Calculations on demicheleite-(I) (bismuth sulfoiodide) (structure relaxed with r2SCAN+rVV10) with G₀W₀@r2SCAN, plus r2SCAN's shift by spin-orbit coupling yield a computed band gap of 1.91 eV. In experiments on it, the band gap is 1.59 eV.
With r2SCANh, we obtain for neodymium(III) telluride (Pnma, #62) a formation energy per atom of -1.82 eV/atom. In experiments on Nd2Te3 (phase not stated), the formation enthalpy is -190 kcal/mol (298 K).
Calculations on rock-salt manganese(II) oxide with vdW-DF3-opt2 (remark: in its own antiferromagnetic order) yield a magnetic moment of 0.00 Bohr magnetons per atom.
With r²SCAN, we obtain for RbAuI3 (C2/m, #12) a mean atomic volume of 42.3 Å3/atom. In experiments on it, the volume is 40.85 Å³/atom (295 K, diffraction).